Calculated properties

formula  space group  case  theory  remark  result  experiment
WZrS2Te2  P-6m2  -  PBE+D3(BJ)  -  incompressibility 48 GPa  -
L12 ScAl3  Pm-3m  constrained to the ScGa3 lattice  DFT-PBEsol  -  DOS within ~0.2 eV of EF 0.308 states/eV per atom  -
SnGeO2S2  Cmmm  -  SevenNet-0 (machine-learned potential)  -  enthalpy of formation -0.76 eV per atom  -
ZnTe  F-43m  +1.5% biaxial strain in the (110) plane  PET-OMat-S (machine-learned potential)  -  atomic volume 30.1 Å3/atom  unstrained ZnTe (F-43m): volume 28.22 Å³/atom (diffraction)
Ta4GaTe4Se4  F-43m  -  DFT-PBEsol  doubtful  DOS within ~0.4 eV of EF 0.412 states/eV per atom  -
Mn3Ru3In2C2  P-4m2  -  DFT-PBE  -  net spin moment 0.62 μ_B/atom  -
In4Te2SeS  P3m1  P3m1 atomic arrangement with 0% mixed pairs  PBE+D3(BJ)  doubtful: the gap is so narrow that the bands may be crossed or inverted  theoretical energy band gap 0.10 eV  -
ordered Hf0.25Ti0.75O2  Cmmm  biaxially strained by -0.5% in the (001) plane  GFN1-xTB (tight binding)  -  strain energy Es 0.428 meV atom⁻¹; ⟨σ∥⟩ (tension positive) -1.400 GPa  -
CdTeMoO6  -  2D form, ε_biax = +0.5% in plane  DFT (LDA)  -  theoretical energy band gap 3.21 eV  -
purple plague (AuAl2)  -  constrained to the AuGa2 lattice  PW91+SOC  -  DOS within ~0.2 eV of EF 0.314 states/eV per atom; average Fermi velocity 10.11 10⁵ m/s  -
Ta5CAs4  R-3m  under an applied pressure of 3 GPa  DFT-PBEsol  -  atomic volume 15.7 Å3/atom  -
Cs2MnCoI6  P-3m1  -  DFT-PBEsol  -  theoretical energy band gap 0.00 eV  -
CuAlPBr  -  2D form, ε_biax = +0.5% in plane  DFT (r2SCAN)  -  DOS within ~0.2 eV of EF 0.473 states/eV per atom  -
Sb2Ge3O9  -  2D form, εyy = +1.5%, other strain components zero, y in-plane and ⊥ shortest lattice vector  PBE0@PBE  -  EA 1.44 eV  -
half-Heusler HfPdSn  F-43m  -  DFT (r2SCAN)  -  lowest zone-center optical phonon frequency (negative if imaginary) 151.1 1/cm  -
BaTi2SnO6  P4/mmm  constrained to the PbTi2SnO6 lattice  MACE-MPA-0 (machine-learned potential)  -  lowest zone-center optical phonon frequency (negative if imaginary) -163.2 1/cm  -
PdBr2  -  2D form  DFT (r2SCAN)  -  work function Φ 5.62 eV  -
La2NiSnO6  P2_1/c  biaxially strained by +0.5% in the (001) plane  DFT-PBE  -  largest single-site spin moment (m_max) 1.551 μ_B; strain energy Es 0.422 meV atom⁻¹; ⟨σ∥⟩ (tension positive) 1.049 GPa  -
In2Ga2AlP5  R3m  -  DFT-PBE  -  theoretical energy band gap 0.93 eV  -
Hf5ZrN6  C2/m  -  MACE-MPA-0 (machine-learned potential)  -  enthalpy of formation -1.81 eV per atom  -
Sc5BN6  P3m1  -  PET-MAD-S 1.6 (machine-learned potential)  -  enthalpy of formation -1.56 eV per atom  -
ordered SnSe0.5Te1.5  P3m1  -  rev-vdW-DF2  doubtful: it includes the strain energy of another functional's geometry  enthalpy of formation -0.05 eV per atom  -
MgZn2Se3  Imm2  uniaxial [001] strain of +1.5%  DFT (r2SCAN)  -  largest Se–ligand distance in the first coordination shell 2.574 Å; ⟨ε⊥⟩ -0.570 %  -
Cu6InSn  P4/mmm  biaxially strained by -0.5% in the (001) plane  PBE+D3(BJ)  -  DOS within ~0.2 eV of EF 0.289 states/eV per atom; ⟨σ∥⟩ (tension positive) -0.862 GPa  -